DFT (r2SCAN) run on CrRhCaO4 [P212121, no. 19] finished: largest spin moment on one atom = 2.030 μB
r²SCANh run on Co3TaLi4O8 [R-3m, no. 166] finished: largest spin moment on one atom = 2.836 μB
DFT (PBE) run on AlFeHf [Amm2, no. 38] finished: largest spin moment on one atom = 1.780 μB
AM05 run on LiCrSi2O6 [C2/c], spins ferromagnetic finished: largest spin moment on one atom = 2.727 μB [experiment: LiCrSi2O6 (P21/c): ordered moment 2.06 μB (for Cr, by neutron diffraction)]
DFT (PBE) run on FeNbO4 [F222] finished: largest spin moment on one atom = 3.555 μB
DFT (r2SCAN) run on TiInF4 [P-43m, no. 215] finished: largest spin moment on one atom = 0.898 μB
DFT (r2SCAN) run on Al2CuO4 [Fd-3m, no. 227] finished: largest spin moment on one atom = 0.661 μB
DFT (r2SCAN) run on Li5FeGe2O8 [C2] finished: largest spin moment on one atom = 4.040 μB
DFT (r2SCAN) run on RbKMn2F8 [C2/m] finished: largest spin moment on one atom = 3.770 μB
PBE+U run on NaVMo2O8 [C2/c] finished: largest spin moment on one atom = 1.840 μB
DFT (r2SCAN) run on Ba2FeNbO6 [I4/mmm] finished: largest spin moment on one atom = 4.116 μB
DFT (PBE) run on SbInNi2O6 [R3, no. 146] finished: largest spin moment on one atom = 1.442 μB [experiment: ordered moment 1.89 μB (trigonal corundum-related Ni3TeO6 type, for Ni, 1.7 K, neutron powder diffraction)]